Simulation summary

Al₂AsSb (No. 160) by PET-OMAD-S (machine-learned potential) → mean atomic volume 26 Å^3/atom
WAlN2 (P3m1), +3% biaxial strain in the (0001) plane by PBE → mean atomic volume 12 Å^3/atom
AgAl₃ (No. 12), starting from the P1̄ structure by EAM (force field) → mean atomic volume 17 Å^3/atom
CdMg₂As₂ (No. 164) by PBE → mean atomic volume 23 Å^3/atom
NaAgO (No. 139), starting from the I4̄m2 structure by WC → mean atomic volume 17 Å^3/atom [experiment: volume = 17.43 Å³/atom (diffraction)]
CsRb₃V₂F₁₂ (No. 115) by PBE+U → mean atomic volume 20 Å^3/atom
BaCaHf₂O₆ (No. 6) by SevenNet-l3i5 (machine-learned potential) → mean atomic volume 14 Å^3/atom
Zn₂SnGeO₆ (No. 146) by PBE → mean atomic volume 11 Å^3/atom
monoclinic HfO2 (P21/c) by r2SCAN → mean atomic volume 11 Å^3/atom [experiment: volume = 11.53 Å³/atom (diffraction)]
VS (Cmcm) by PET-OMat-S (machine-learned potential) → mean atomic volume 13 Å^3/atom [experiment: VS (P63/mmc): volume = 14.21 Å³/atom (diffraction)]
hexagonal diamond Si (P63/mmc), -2.25% biaxial strain in the (0001) plane by MACE-MPA-0 (machine-learned potential) → mean atomic volume 20 Å^3/atom [experiment: unstrained Si (Fd-3m): volume = 20.02 Å³/atom (diffraction)]
CrTiSiN (No. 160), ε_biax = +2% in the (0001) plane by PBEsol → mean atomic volume 12 Å^3/atom
Ge₂InGaTe₅ (No. 156) by LDA → mean atomic volume 26 Å^3/atom
CdZn2Ga2O6 (R3m) by SevenNet-0 (machine-learned potential) → mean atomic volume 12 Å^3/atom
Mg₄SSeTe₂ (No. 160) by PET-OMAD-S (machine-learned potential) → mean atomic volume 29 Å^3/atom
GeSi₃O₈ (No. 5) by rigid-ion Morse (force field) → mean atomic volume 14 Å^3/atom
fcc Cu by PBEsol → mean atomic volume 11 Å^3/atom [experiment: volume = 11.49 Å³/atom (180 K, diffraction)]
ilmenite-type ZnSnO3 (R-3), -0.5% biaxial strain in the (10-10) plane by SevenNet-l3i5+D3(BJ) (machine-learned potential) → mean atomic volume 12 Å^3/atom
MgCo₂O₄ (No. 59), ε_biax = -1.2% in the (100) plane by PBE → mean atomic volume 10 Å^3/atom
WS₂ (No. 194), ε_biax = -2.4% in the (0001) plane by LDA → mean atomic volume 16 Å^3/atom [experiment: unstrained WS2 (P63/mmc): volume = 17.68 Å³/atom (diffraction)]
Y₃Si₆N₁₁ (No. 100), ε_biax = +3% in the (001) plane by MACE-MPA-0+D3(BJ) (machine-learned potential) → mean atomic volume 12 Å^3/atom
BaSrFeH6 (F-43m) by SevenNet-0 (machine-learned potential) → mean atomic volume 13 Å^3/atom
Pd2GeSi (P21/m), +2.4% biaxial strain in the (001) plane by PBEsol → mean atomic volume 16 Å^3/atom
InCoF₄ (No. 215) by PBE → mean atomic volume 18 Å^3/atom
Tl₂CrF₅ (No. 63) by PBE+U → mean atomic volume 20 Å^3/atom
NiFe (No. 166) by PBEsol → mean atomic volume 11 Å^3/atom [experiment: NiFe (P4/mmm): volume = 11.49 Å³/atom (diffraction)]
MgSnAs₂ (No. 46) by PET-OMat-S (machine-learned potential) (remark: doubtful: it relaxed to a cell whose proportions differ from the given one's by over 8%) → mean atomic volume 23 Å^3/atom
Fe2O3 (R-3c), +2% uniaxial strain along [11-20] by PBE → mean atomic volume 9 Å^3/atom [experiment: unstrained Fe2O3 (R-3c): volume = 10.06 Å³/atom (diffraction)]
CaPbNb2O6 (P4/mmm) by PET-OMat-S (machine-learned potential) → mean atomic volume 14 Å^3/atom
γ-Sn₃N₄ by PET-MAD-S 1.6 (machine-learned potential) → mean atomic volume 13 Å^3/atom
LaCu₃Sn₂ (No. 191) by PET-OMat-S (machine-learned potential) → mean atomic volume 20 Å^3/atom
ZrNbRu₂Si₂ (No. 6) by r2SCAN → mean atomic volume 15 Å^3/atom